Calculated properties

Formula  Symmetry  Case  expt.  Method  Computed max. energy gap near E_F [eV]  Computed HOMO-LUMO energy gap ΔE_HL [eV]
Sc₂O₃ (scandium oxide)  R3̄c  -  Sc2O3 (bixbyite, Ia-3): band gap = 6.3 eV  DFT (LDA)  4.119  4.119
hexagonal MoTe₂  -  v_{Te}⁰, periodic cell with 24 atoms  undoped MoTe2 (2H, P63/mmc): band gap = 0.88 eV (300 K, infrared measurement at ambient conditions)  HSE06@PBE  0.625  0.625
monoclinic GaAlO3  C2/m  -  GaAlO3 (alloy, R-3c): band gap = 6.45 eV (film, XPS energy-loss onset)  PBE0@PBE  5.912  5.912
Cs₂AgBiF₆ (cesium silver bismuth fluoride)  Fm3̄m  Ag_{Cs}⁰, periodic cell with 30 atoms  -  PBE0@PBE  4.828  4.828